DFT results

formula	symmetry	method	shear modulus [GPa]	Young's modulus [GPa]	experiment
MnCo<sub>5</sub>Pt<sub>4</sub>	C2	DFT-r2SCAN	80	212	-
BiCuS<sub>2</sub>	C2/m	r2SCAN+D4	22	57	-
Ti<sub>4</sub>GeO<sub>10</sub>	I4<sub>1</sub>/a	DFT-r2SCAN	68	182	-
LiSr<sub>3</sub>Ca<sub>2</sub>YMg<sub>11</sub>N<sub>12</sub>	Cm	DFT-r2SCAN	81	194	-
Hf<sub>2</sub>GeSi<sub>3</sub>	C2	DFT-r2SCAN	104	249	-
Co8OsO4(SO4)7	Pm	r2SCAN+U	34	88	-
CaMgCd2S4	Pc	r2SCAN+rVV10	12	33	-
Be<sub>2</sub>GeSiN<sub>4</sub>	Pmn2<sub>1</sub>	DFT-r2SCAN	174	415	-
La<sub>2</sub>PtGe	P2<sub>1</sub>/m	DFT-r2SCAN	27	72	-
CaSiS<sub>3</sub>	C2/c	r2SCAN+rVV10	24	62	-
Pt5Zn2Ge	Pbam	DFT-r2SCAN	69.5	188	-
GdBi16CrGe14Te48	P31m	r2SCAN+rVV10	14	34	-
Zr<sub>9</sub>SnTe<sub>17</sub>	P3m1	DFT-r2SCAN	15	36	-
YNb3O6	Cm	DFT-PBEsol	105	261	-
TaSi2P2SeS	Pnma	DFT-r2SCAN	24	58	-
Y<sub>3</sub>PdSn<sub>3</sub>	C2/m	DFT-r2SCAN	41	104	-
Zr11N12	R-3m	DFT-r2SCAN	121	308	-
La<sub>7</sub>Mo<sub>8</sub>O<sub>24</sub>	P1	r2SCAN+U	66	175	-
In2HfO5	Cmcm	DFT-r2SCAN	55	148	-
KNa11BiNb3O16	C2	DFT-r2SCAN	38	96	-
Ac5InAs4	Cmcm	r2SCAN+rVV10	33	84	-
Ra<sub>2</sub>Sc<sub>5</sub>In<sub>3</sub>O<sub>2</sub>	I4/mmm	DFT-r2SCAN	27	64	-
Ti<sub>2</sub>Ni<sub>3</sub>Pd<sub>3</sub>	P6<sub>3</sub>/mmc	DFT-r2SCAN	96	249	-
Nb3SiC	Cmcm	DFT-r2SCAN	124	316	-
CsCl-type FeSi	-	DFT-PBEsol	126	326	FeSi (P213): shear modulus = 116.5 GPa (ultrasonic interferometry with synchrotron X-rays), Young's modulus = 312 GPa (polycrystal, 273 K, flexural resonance)
MoOsIr<sub>2</sub>	Cmcm	DFT-r2SCAN	229	571	-
NaYSnO4	Pnma	r2SCAN+rVV10	75	192	-
CuSb	P6<sub>3</sub>/mmc	DFT-PBEsol	29	80	-
FeSi-type CoSi	-	DFT-PBEsol	128	326	-
SrLaAlTiO6	F-43m	DFT-r2SCAN	127	313	-
Ac6Zn4O13	Cm	r2SCAN+U	49	127	-
Pt<sub>2</sub>Zn	Pnma	DFT-r2SCAN	69	188	-